DFT results

MgZnSe2 [R-3m], +2.25% shear strain between [11-20] and [0001] by GLLB-SC → calculated E_g^dir 1.442 eV
beta′-AgMg, at 15 GPa by PBEsol → density of electronic states g(E) within roughly 0.2 eV on either side of the Fermi level 0.258 states/eV per atom, mean magnitude of the group velocity on the Fermi surface 13.18 10⁵ m/s, Drude ħω_p (rms average over x, y and z) 8.938 eV, ρ_0λ averaged over transport directions 8.490 10⁻¹⁶ Ω m²
NaCl-type AsY by PBEsol → G_VRH 55.10 GPa, VRH Young's modulus 135.5 GPa, stiffness matrix element C11 201.9 GPa, stiffness matrix element C12 24.05 GPa, stiffness matrix element C44 39.59 GPa, polycrystalline Poisson's ratio ν (Hill average) 0.229
rhombohedral AlBP2 [R3m, #160], -1% uniaxial strain along [11-20] by PET-OMat-S (machine-learned potential) → V/N 16 Å³ per atom
zinc-blende GaP [F-43m, #216], -0.75% biaxial strain in the (001) plane by PBEsol → B_0 88 GPa; vs observed: unstrained GaP (zinc blende, F-43m): bulk modulus = 87.5 GPa (single crystal, single-crystal XRD in diamond anvil cell)
hcp Cd, at 2 GPa by r2SCAN (remark: without LO-TO splitting) → top zone-centre optical mode 111 cm⁻¹
InS2Tl-II by PET-OMat-S (machine-learned potential) → lattice thermal conductivity (κ_xx + κ_yy + κ_zz)/3 at 300 K 0.959 W/m·K, lattice thermal conductivity κ_⊥ (normal to c) at 300 K 1.067 W/m·K, lattice thermal conductivity parallel to c (300 K) 0.744 W/m·K, orientation-averaged phonon thermal conductivity at 300 K for isotopically pure material 0.961 W/m·K
GaAl2BN4 [I-42m] by PBEsol → lattice parameter a 4.242 Å, unit cell dimension c 8.319 Å, density 4.228 g/cm3, mean nearest-neighbour distance 1.722 Å
B19 TiPt [Pmma] by PBE → V/N 16 Å³ per atom; vs observed: TiPt (Pm-3m): volume = 16.26 Å³/atom (diffraction)
1T-LiTiS2 [P-3m1], +1.6% biaxial strain in the (11-20) plane, other dimensions held by PET-MAD-S 1.6 (machine-learned potential) → energy relative to the unstrained structure 4.110 meV atom⁻¹, average in-plane stress (tensile positive) 2.529 GPa
Si3C5 [P-43m] by LDA → calculated VBM–CBM gap 1.3 eV
delta-AlHO2 [Pmn2_1, #31], -1.5% biaxial strain in the (001) plane by HSE06 → calculated E_g^dir 8.312 eV